DFT results

With MEAM (force field), we obtain for FeCo$_{3}$ in P-6m2 a volume per atom of 11.2 A^3/atom.
Calculations on KInP$_{2}$S$_{7}$ in C2 (+1.5% biaxial strain parallel to (010)) with MACE-MPA-0 (machine-learned potential) yield a volume per atom of 27.0 A^3/atom. When unstrained KInP2S7 (C2) is measured, the volume is 24.74 Å³/atom (diffraction).
Calculations on ordered Ta$_{0.25}$Nb$_{0.75}$C in Cmmm with PBEsol+SOC yield a density of states N(E) averaged over approximately E$_{F}$ ± 0.2 eV of 0.351 states/eV per atom.
Calculations on AgMoO$_{3}$ in Pm-3m (using the AgNbO$_{3}$ cell parameters) with DFT (PBEsol) (remark: doubtful) yield a density of states N(E) averaged over approximately E$_{F}$ ± 0.2 eV of 0.253 states/eV per atom.
Calculations on Cu$_{2}$Mg$_{2}$CO in R3m with DFT (PBEsol) yield a density of states N(E) averaged over approximately E$_{F}$ ± 0.2 eV of 0.213 states/eV per atom.
Calculations on HfZr4O10 in I4/mmm with DFT (PBEsol) (remark: doubtful) yield a m$_{h}$* (harmonic average over directions) of 0.730 mₑ.
With DFT (PBEsol), we obtain for Ti2Nb3CrN6 in P3m1 a magnetic moment per atom of 0.18 μ_B/atom.
Calculations on anatase TiO$_{2}$ in I4$_{1}$/amd (+1% biaxial strain parallel to (001)) with DFT (r2SCAN) yield a calculated energy gap of 2.43 eV. When unstrained TiO2 (anatase, I41/amd) is measured, the band gap is 3.2 eV (bulk).